Calculated properties

Calculations on the (100) surface of TiNiGeSi (space group Pmn21) (3.9 Å film) with GGA-PBE yield a work function of 4.5 eV.
Calculations on LaSbO4 (lanthanum orthoantimonate) (space group Pbcn) with GGA-PBE yield a computed largest Eg near the Fermi energy of 3.153 eV and a computed HOMO-LUMO energy gap ΔEHL of 3.153 eV.
Measurements on bulk ZnO (phase not stated) find a band gap of 3.37 eV (intrinsic ZnO). Calculations on a (1 0 0) slab of ZnO (zinc oxide) (space group P4_2/mnm) (11.1 Å thick film) with HSE06@PBE (remark: doubtful: differences from other cells or methods may come from unequal k-meshes, smearings or other settings) yield a computed band gap Eg of 2.7 eV.
Calculations on the (11-20) surface of NaTiAsCl (space group R3m) (7.0 Å film) with GGA-PBE (remark: doubtful: it includes the strain energy of another functional's geometry) yield a surface energy of 0.1 J m-2.
In experiments on KCO2 (Pbam), the volume is 14.35 Å³/atom (diffraction). With GGA-PBE, we obtain for KCO2 (space group Pbam) a cell volume per atom of 15 Å^3/atom.
Calculations on In6As2PSb3 (space group P31m) with RPBE+D3 yield a mixing energy relative to In2PSb and In2AsSb in the P3m1 structure of -1.180 meV per atom.
Calculations on a neutral Ir vacancy in B2 AlIr (space group Pm-3m) (32-atom cell) with r2SCAN meta-GGA (remark: doubtful) yield an average DOS within approximately ±0.4 eV of the Fermi level of 0.182 states/eV per atom.
Calculations on In2AlAs3 (space group P3m1) with HSE06@PBE yield a computed band gap Eg of 0.9 eV.
With GGA-PBE, we obtain for RbLaCl4 (space group R-3m) a lowest zone-centre optic mode frequency (negative when imaginary) of 47.28 cm⁻¹ and a mean high-frequency relative permittivity of 2.952.
With PBE+D2, we obtain for Nb3Mo3Al2C4 (space group P-3m1) an average DOS within approximately ±0.4 eV of the Fermi level of 0.493 states/eV per atom.
Calculations on the Ti2PtPdSi2 (1 0 0) surface (space group Pmn2_1) (3.8 Å thick film) with r2SCAN meta-GGA yield an ionization potential of 4.6 eV.
In experiments on As (R-3m), the work function is 4.72 eV (photoelectric). With DFT-LDA, we obtain for a free-standing 2D crystal of As (arsenic) (space group Cmce) (5 monolayers) a work function of 4.6 eV.
Calculations on ordered Si0.5Ge0.5O2 (space group I4_1md) with GGA-PBE yield a computed band gap Eg of 3.0 eV.
Measurements on Si3N4 (P63/m) find a volume of 10.42 Å³/atom (diffraction). With PET-OMat-S (machine-learned potential), we obtain for β-silicon nitride (space group P6_3/m) a cell volume per atom of 11 Å^3/atom.
Calculations on the Mg2PCl (11-20) surface (space group P3m1) (5.9 Å thick film) with HSE06@PBE yield an electron affinity (EA) of 3.5 eV.
Experiment gives bulk PbS (rocksalt, Fm-3m) a smallest direct gap of 0.41 eV (300 K). Calculations on the (10-10) surface of PbS (space group P63mc) (10.7 Å film) with PW91 yield a computed direct band gap of 0.818 eV.